First-principles data

CoNiSi4 [P4/mmm], +1% equibiaxial strain in (001) / GFN1-xTB (tight binding) / ΔE vs. the undeformed cell 1.058 meV atom⁻¹ / half-trace of the in-plane stress tensor (compression negative) 1.205 GPa
YScO3 [P3m1] / PBE+D3(BJ) / E_f -3.57 eV/atom
CoMoNb [Ima2] / DFT (PBEsol) / V/N 14.3 Å³ per atom
CoPdSi2 [P4/mmm] / MACE-MPA-0 (machine-learned potential) (remark: doubtful: it relaxed to a cell whose proportions differ from the given one's by over 8%) / lowest zone-centre optic mode frequency (negative when imaginary) -67.60 1/cm
AlGa3N4 [P3m1], -2.25% uniaxial strain along [11-20], other dimensions held / GW (G0W0@PBE) / theoretical VBM–CBM gap 3.65 eV [experimental value: AlGa3N4 (alloy, P63mc): band gap = 3.95 eV (film, 106 nm, 300 K, spectroscopic ellipsometry)]
Si2CGe [P-4m2] / DFT (r2SCAN) / V/N 15.1 Å³ per atom
W3MoSe8 [Pmm2], -1.6% uniaxial strain along [100] / rev-vdW-DF2 / theoretical VBM–CBM gap 0.91 eV
Mo2S7SeSn2 [P3m1] / DFT (r2SCAN) / electronic density of states near the Fermi level (within about 0.4 eV) 0.157 states/eV per atom
PbZnS2 [R3m] / rev-vdW-DF2 / crystallographic density Dx 5.325 g/cm³ / avg. NN distance rNN 2.471 Å / cell length a 3.922 Å / unit-cell parameter c 23.65 Å / mean distance d_avg of the 4 nearest atoms from the Zn site 2.376 Å
NaCl-type rubidium iodide / DFT (PBEsol) (remark: without LO-TO splitting) / highest-frequency Γ mode without LO–TO splitting 74 1/cm [experimental value: RbI (Fm-3m): highest zone-centre phonon = 76 cm⁻¹ (film, far-infrared transmission)]
ferroelectric lithium metaniobate, -0.5% equibiaxial strain in (10-10) / HSE06@PBE / theoretical lowest direct band-gap energy E_dir 5.469 eV [experimental value: unstrained LiNbO3 (R3c): smallest direct gap = 4.3 eV (single crystal, 298 K, direct transition)]
alpha-titanium [P63/mmc], under +1.8% shear between [0001] and [1-100] / PET-MAD-S 1.6 (machine-learned potential) (remark: without LO-TO splitting) / highest-frequency Γ mode without LO–TO splitting 193 1/cm
2H-tungsten(IV) sulfide [P63/mmc] / r²SCAN+rVV10 / V/N 18.1 Å³ per atom [experimental value: volume = 17.68 Å³/atom (diffraction)]
Al4InN6Sc [Cm], +0.75% equibiaxial strain in (010) / DFT (PBEsol) / cell length a 5.674 Å / cell length b 9.734 Å / unit-cell parameter c 5.151 Å / crystallographic density Dx 4.106 g/cm³ / avg. NN distance rNN 1.939 Å / distance from nitrogen to the closest atom in its first coordination shell 1.896 Å
AlAs2In2Sb [P3m1], under 1 GPa / DFT (r2SCAN) (remark: without LO-TO splitting) / highest-frequency Γ mode without LO–TO splitting 323 1/cm
Zr3N2 [R-3c] / RPBE / electronic density of states near the Fermi level (within about 0.2 eV) 0.419 states/eV per atom
B1 indium monoarsenide / DFT (LDA) / electronic density of states near the Fermi level (within about 0.2 eV) 0.567 states/eV per atom / ⟨vF⟩ 8.608 10⁵ m/s
AlGaPSb [R3m], under biaxial strain of +2% in the (0001) plane, other dimensions fixed / MACE-MPA-0 (machine-learned potential) / lowest zone-centre optic mode frequency (negative when imaginary) 70.83 1/cm
CoScSi [Pnma], -0.75% uniaxial strain parallel to [100] / DFT (PBEsol) / ΔE vs. the undeformed cell 0.396 meV atom⁻¹ / uniaxial stress (+ tensile, − compressive) -1.302 GPa
anatase titanium(IV) oxide / optB88-vdW / V/N 11.6 Å³ per atom [experimental value: volume = 11.17 Å³/atom (diffraction)]
Pt2S8TiZr, freestanding sheet / rVV10 / theoretical VBM–CBM gap 0.64 eV
cubic perovskite BaMoO3 [Pm-3m], +3% biaxial strain in the (110) plane / DFT (PBE) / theoretical VBM–CBM gap 0.00 eV
Al2CaIn2 [Imm2] / PET-OMat-S (machine-learned potential) (remark: doubtful: it relaxed to a cell whose proportions differ from the given one's by over 8%; without LO-TO splitting) / highest-frequency Γ mode without LO–TO splitting 305 1/cm
HfN2Zr [P4/mmm], under biaxial strain of +1.6% in the (001) plane, other dimensions fixed / PET-MAD-S 1.6 (machine-learned potential) / ΔE vs. the undeformed cell 10.35 meV atom⁻¹ / half-trace of the in-plane stress tensor (compression negative) 8.326 GPa